Simulation summary

AM05 gives V$_2$NbTiTa$_2$C$_4$ [Pm] a mean atomic volume of 11.5 Å3/atom.
PBEsol predicts that Hg$_2$SSe [P3m1] (-1% [0001] uniaxial strain) has a strain energy of 0.547 meV atom⁻¹ and an axial stress under uniaxial loading (tensile positive) of -0.621 GPa.
r²SCAN gives InAl5As2Sb4 [P3m1] a heat of formation of -0.33 eV/atom.
PBEsol predicts that BaSrTi$_2$O$_6$ (BST50) [Amm2] (+1.2% biaxial strain parallel to (001)) has a strain energy of 3.883 meV atom⁻¹ and an average in-plane stress (σ$_{xx}$ + σ$_{yy}$)/2 (tensile > 0) of 4.145 GPa.
PBEsol predicts that the potassium cobalt platinum fluoride K$_2$CoPtF$_6$ [P4/mmm] has a largest atomic spin magnetic moment of 2.441 μ_B.
EAM (force field) gives Mo2Al [Fm-3m] a G$_{VRH}$ of 30.98 GPa, an E$_{Hill}$ of 86.91 GPa, a second-order elastic constant C$_{11}$ of 204.3 GPa, a second-order elastic constant C$_{12}$ of 121.3 GPa, a second-order elastic constant C$_{44}$ of 25.44 GPa and a Poisson's ratio (Voigt–Reuss–Hill average) of 0.403.
PBE+D4 predicts that Cs [Im-3m] has a bulk modulus B$_0$ of 2 GPa. Measurements on it find a bulk modulus of 2 GPa (measurement temperature between 1 and 300 K).
PET-OMAD-S (machine-learned potential) gives TaNb3P4 [Pm] (-0.5% uniaxial strain along [001]) a mean atomic volume of 16.5 Å3/atom.
r²SCAN predicts that TeMoO6 [P4/mbm] (at 10 GPa) has a volume change of -5.897 %.
LDA gives bcc cobalt a mean atomic volume of 10.3 Å3/atom. As measured, Co (Fm-3m) has a volume of 11.17 Å³/atom (diffraction).
PBEsol predicts that HfO2 [Pca21] has a calculated electronic band gap of 4.22 eV. Experiment gives HfO2 (phase not stated) a band gap of 5.8 eV (approximate).
PBE predicts that Nd$_2$O$_2$S (neodymium oxysulfide) [P$\bar{3}$m1] has a largest atomic spin magnetic moment of 2.816 μ_B.